DFT-PBEsol gives L12 ScAl3 [Pm-3m] (at 5 GPa) a volume of 16.1 Å3/atom.
GFN1-xTB (tight binding) gives InAl2PAs2 [I-4m2] (under biaxial strain of -0.75% in the (001) plane) a volume of 23.1 Å3/atom.
DFT (r2SCAN) gives Li3Au [Fm-3m] a volume of 15.3 Å3/atom. In experiments on Li3Au (Fm-3m), the volume is 15.64 Å³/atom (diffraction).
DFT-PBE predicts that cubic aluminium phosphide (4.5 GPa) has a volume of 19.9 Å3/atom.
DFT-PBEsol predicts that elpasolite cesium sodium bismuth chloride has a volume of 31.5 Å3/atom. Experimentally, it has a volume of 31.87 Å³/atom (298 K, diffraction).
DFT (LDA) predicts that 2H-zinc(II) sulfide has a volume of 19.0 Å3/atom. In the lab, it shows a volume of 19.81 Å³/atom (diffraction).
DFT-PBEsol predicts that c-boron arsenide has a volume of 13.6 Å3/atom. In experiments on it, the volume is 13.63 Å³/atom (diffraction).
DFT (LDA) gives zinc(II) oxide (ZnO) [F-43m] a volume of 11.5 Å3/atom. As measured, ZnO (P63mc) has a volume of 11.90 Å³/atom (293 K, diffraction).
optB88-vdW predicts that YPS4 [I-4] has a volume of 23.2 Å3/atom. Measurements on YPS4 (I41/acd) find a volume of 22.47 Å³/atom (diffraction).
PET-OMAD-S (machine-learned potential) gives YCd [Pm-3m] a volume of 25.1 Å3/atom. In experiments on it, the volume is 25.72 Å³/atom (diffraction).
DFT (LDA) gives rock salt cesium chloride a volume of 38.3 Å3/atom. In the lab, it shows a volume of 43.24 Å³/atom (diffraction).
DFT (r2SCAN) gives otavite (cadmium carbonate) a volume of 11.6 Å3/atom. When CdCO3 (R-3c) is measured, the volume is 11.39 Å³/atom (diffraction).
DFT (r2SCAN) predicts that IrCu [P-6m2] has a volume of 13.2 Å3/atom.
DFT-PBEsol predicts that LaAuGe [P63mc] has a volume of 23.0 Å3/atom. In the lab, it shows a volume of 23.45 Å³/atom (diffraction).
AM05 gives potarite (PdHg) [P4/mmm] a volume of 16.8 Å3/atom. Measurements on it find a volume of 16.95 Å³/atom (diffraction).
DFT (r2SCAN) predicts that kotulskite (palladium monotelluride) [P63/mmc] has a volume of 21.7 Å3/atom. Experimentally, PdTe (P63/mmc) has a volume of 21.17 Å³/atom (diffraction).
DFT-PBE gives NaInSe2 [R-3m] a volume of 24.9 Å3/atom. As measured, it has a volume of 23.79 Å³/atom (diffraction).
DFT-PBE predicts that D022 VAl3 [I4/mmm] (+4.5% uniaxial strain along [110]) has a volume of 15.2 Å3/atom.
LAK predicts that AlInSb2 [P-4m2] has a volume of 33.9 Å3/atom.
DFT-PBEsol predicts that LuAuGe [P63mc] (under biaxial strain of +3% in the (0001) plane) has a volume of 20.2 Å3/atom. In experiments on unstrained LuAuGe (P63mc), the volume is 19.68 Å³/atom (diffraction).
DFT-PBE gives osmium (Os) [P63/mmc] a volume of 14.3 Å3/atom. Experimentally, it has a volume of 13.98 Å³/atom (diffraction).
DFT-PBE gives hexagonal close-packed lutetium (8 GPa) a volume of 25.5 Å3/atom. Measurements on Lu (P63/mmc) at ambient pressure find a volume of 29.69 Å³/atom (diffraction).
DFT-PBEsol gives TaRhCo2 [P4/mmm] a volume of 12.5 Å3/atom.
DFT-PBEsol gives NaMgAs [P4/nmm] a volume of 22.8 Å3/atom. As measured, NaMgAs (P4/nmm) has a volume of 23.18 Å³/atom (diffraction).
DFT-PBEsol gives AlSb [F-43m] a volume of 29.2 Å3/atom. In experiments on it, the volume is 28.86 Å³/atom (diffraction).
AM05 gives φ-AgIn2 [I4/mcm] (+1% biaxial strain in the (001) plane) a volume of 22.0 Å3/atom. In the lab, unstrained AgIn2 (I4/mcm) shows a volume of 22.17 Å³/atom (diffraction).
DFT-PBEsol predicts that boron phosphide (BP) [P63/mmc] has a volume of 10.1 Å3/atom. Measurements on BP (F-43m) find a volume of 11.77 Å³/atom (diffraction).
DFT (r2SCAN) predicts that anhydrite (CaSO4) [Cmcm] has a volume of 12.7 Å3/atom. As measured, it has a volume of 12.76 Å³/atom (diffraction).
DFT (LDA) predicts that In2AlAsSb2 [I-4m2] has a volume of 29.8 Å3/atom.
DFT (LDA) predicts that NaAlSi [P4/nmm] has a volume of 19.9 Å3/atom. Measurements on it find a volume of 21.03 Å³/atom (diffraction).
DFT-PBE gives TiNbRu2 [P4/mmm] a volume of 15.3 Å3/atom.
rev-vdW-DF2 predicts that B2 RhAl [Pm-3m] (at 6 GPa) has a volume of 13.1 Å3/atom.